DFT results

In the lab, unstrained ThO2 (fluorite (cubic), Fm-3m) shows a band gap of 5.4 eV (single crystal, spectroscopic ellipsometry).
Task: estimate the PBEsol result for ThO2 (space group Fm-3m) (+2% biaxial strain in the (001) plane).
Answer: calculated E_g (direct) 4.383 eV

Task: estimate the HSE06@PBE result for TaGaPb2N4 (space group No. 99) (at 6 GPa).
Answer: calculated E_g (direct) 1.291 eV

Experiment gives ZnO (P63mc) a band gap of 3.2 eV (300 K).
Task: estimate the GW (G₀W₀@PBE) result for zinc(II) oxide (space group No. 136).
Answer: calculated E_g (direct) 1.923 eV

Task: estimate the RPBE result for Dion–Jacobson layered perovskite Nb2LaCsO7 (-1% uniaxial strain along [100]).
Answer: calculated E_g (direct) 1.805 eV

Q: What does SCAN give for Al2Ga3InN6 (space group No. 8)?
A: The calculated E_g (direct) is 2.104 eV.

Task: estimate the GW (G₀W₀@PBEsol) result for CaSc2Si2 (space group P4mm).
Answer: calculated E_g (direct) 0.989 eV

Task: estimate the HSE06@PBE result for As5P3O12 (space group No. 1).
Answer: calculated E_g (direct) 4.451 eV

Task: estimate the PBE result for a 2D slab of Ge2Bi3SbTe8 (-3% biaxial strain in its plane).
Answer: calculated E_g (direct) 1.031 eV

Task: estimate the RPBE+D3(BJ) result for AlGa2As3 (space group No. 156) (-1.5% biaxial strain in the (0001) plane).
Answer: calculated E_g (direct) 0.934 eV

Q: What does HSE06@PBE give for a 2D slab of Sn3Se4S2?
A: The calculated E_g (direct) is 2.036 eV.

Q: What does HSE06@PBE give for tin carbide (space group No. 156)?
A: The calculated E_g (direct) is 1.396 eV.

In experiments on unstrained SnSe2 (CdI2 type, P-3m1), the smallest direct gap is 1.97 eV (single crystal, 77 K, allowed direct transitions, optical absorption edge).
Task: estimate the GW (G₀W₀@LDA) result for CdI2-type tin(IV) selenide (-1% biaxial strain in the (0001) plane).
Answer: calculated E_g (direct) 1.492 eV